First-principles data

A two-dimensional (2D) nanosheet of Ga₆S₅Se was studied in DFT (PBEsol) (remark: doubtful), where its CBM depth below vacuum equals 4.05 eV.
K₄P₂Zn in R3̄m was studied in HSE06@PBE, where its calculated band-gap energy equals 1.69 eV.
Within r²SCAN+D3(BJ), a neutral vacancy on the selenium sublattice (next to 3 Nb) in MoNbS₂Se₂ in P3m1 (24-atom host supercell, chemical potentials taken from the elemental phases) is found to have an E_f of 2.19 eV.
Within DFT (PBE), As₂GaIn₂Sb in Imm2 is found to have an a-axis length of 4.387 Å, a lattice constant b of 13.08 Å, a lattice parameter c of 6.208 Å, a volumetric mass density of 5.322 g/cm³, an average nearest-neighbour interatomic distance of 2.592 Å and a shortest interatomic distance of 2.500 Å.
The (0001) surface of α-quartz SiO2 in P3221 (7.3 Å film) was studied in DFT (PBEsol), where its E_vac − E_VBM equals 8.50 eV. As measured, SiO2 (amorphous) has an ionisation energy of 9.4 eV.
Se₄SnTa in P3̄m1 was studied in DFT (LDA), where its DOS within ~0.4 eV of EF equals 0.331 states/eV per atom.
Ge₃Pt₂ in Pnma was studied in DFT (PBEsol), where its DOS within ~0.4 eV of EF equals 0.261 states/eV per atom.
Al₂BIn₃N₆ in P31m was studied in PET-OMAD-S (machine-learned potential), where its V/N equals 12.0 Å3/atom.
Within BLYP, AlNb2 in P63/mmc is found to have a DOS within ~0.4 eV of EF of 0.736 states/eV per atom.
Within DFT (r2SCAN), ordered Ta₀.₅Nb₀.₅N in Pmm2 is found to have a DOS within ~0.4 eV of EF of 0.073 states/eV per atom.
Within HSE06@PBE, a two-dimensional (2D) nanosheet of SSeW in P3̄m1 (3-layer stack) (remark: doubtful) is found to have an E_vac − E_VBM of 5.38 eV.
Within DFT (LDA), the (100) surface of InAl2P3 in Imm2 (5.9 Å film) is found to have a CBM depth below vacuum of 5.09 eV.
the HfN₃Ti₂ (110) surface in I4/mmm (8.7 Å slab) was studied in DFT (PBEsol), where its work function equals 2.55 eV.
Within DFT (r2SCAN), the In₂LiRu (110) surface in Fm3̄m (11.4 Å slab) is found to have a work function of 4.23 eV.
the ordered Ge₀.₂₅Si₀.₇₅ (112̄0) surface in P3m1 (film thickness: 3.8 Å, termination: H) was studied in DFT (PBEsol), where its CBM depth below vacuum equals 2.71 eV.
A neutral Se vacancy (4-fold site) in GaTa4Se8 in F-43m (26-atom cell) was studied in DFT (r2SCAN) (remark: doubtful), where its DOS within ~0.4 eV of EF equals 0.311 states/eV per atom.
Within PET-OMAD-S (machine-learned potential), neutral scandium on the tantalum site in B₄ScTa in Pmmm (24-atom host supercell, chemical potentials taken from the elemental phases) is found to have an E_f of -0.36 eV.
CSTi₂ in P6₃/mmc was studied in DFT (PBEsol), where its V/N equals 12.1 Å3/atom. Experiment gives it a volume of 12.49 Å³/atom (diffraction).
Within DFT (r2SCAN), a neutral Sc-on-Mg antisite in B2 MgSc in Pm-3m (32-atom cell) is found to have an average outward breathing displacement of the defect's nearest neighbours of 0.035 Å and a maximum host-atom displacement of 0.055 Å.
La₂NbO₇Y in Ama2 was studied in rSCAN, where its calculated band-gap energy equals 3.40 eV.
Within DFT (PBEsol), neutral copper in an interstitial position in As₆In₇Sb in I4̄m2 (28-atom host supercell, chemical potentials taken from the elemental phases) (remark: doubtful) is found to have an E_f of 1.41 eV.
Within rigid-ion Morse (force field), the ordered Mg₀.₅Zn₀.₅O (100) surface in Cmmm (15.5 Å slab) is found to have a surface energy of 2.90 J m⁻².
Carbon at the nitrogen position (site 1 of 3) in AlN₆Sc₄Y in C2 (16.7% C-doped) was studied in DFT (PBE), where its a-axis length equals 5.575 Å, its lattice constant b equals 9.725 Å, its lattice parameter c equals 5.568 Å, its ⟨dNN⟩ (dopant site, 6-fold coordination) equals 2.300 Å and its lattice volume change on a per-atom basis equals 2.458 %.
CdI2-type GeI2 in P-3m1 was studied in r²SCAN+rVV10, where its calculated minimum direct energy gap equals 2.224 eV. In experiments on it, the band gap is 2.59 eV (optical measurement).
Indium at the silver position in gamma-CuTi-type AgZr (1 of 16 replaced) was studied in r²SCAN+SOC, where its DOS within ~0.4 eV of EF equals 0.508 states/eV per atom.
Antimony at the tungsten position (site 1 of 3) in S₄Se₄TaW₃ in P3m1 (1 of 9 replaced) was studied in PBE+D3(BJ), where its DOS within ~0.4 eV of EF equals 0.272 states/eV per atom.
Within hybrid DFT (HSE06), a two-dimensional (2D) nanosheet of GeSSb₂Te₃ in R3m (number of layers: 1) is found to have a calculated minimum direct energy gap of 0.736 eV.
the CPb₃Si₂ (100) surface in I4̄m2 (4.1 Å slab) was studied in DFT (LDA), where its DOS within ~0.2 eV of EF equals 0.159 states/eV per atom.
A sheet of W3S3TeSe2 in Cm (1 layer) was studied in HSE06@PBE (remark: doubtful), where its E_vac − E_VBM equals 6.02 eV.
A two-dimensional (2D) nanosheet of InSe in R3m (number of layers: 1) was studied in HSE06@PBE, where its calculated band-gap energy equals 2.38 eV. When InSe (R3m) is measured, the band gap is 1.62 eV (nanostructure, 4 layers, 300 K, Photoluminescence).
Within rSCAN, ordered In₀.₈Ga₀.₂Sb₀.₂As₀.₈ in Imm2 (remark: doubtful: it includes the strain energy of another functional's geometry) is found to have an enthalpy of formation of -0.35 eV atom⁻¹.
Te₈TiW in P422 was studied in DFT (PBEsol), where its a-axis length equals 6.409 Å, its lattice parameter c equals 6.756 Å, its volumetric mass density equals 7.494 g/cm³, its average nearest-neighbour interatomic distance equals 2.811 Å and its shortest interatomic distance equals 2.807 Å.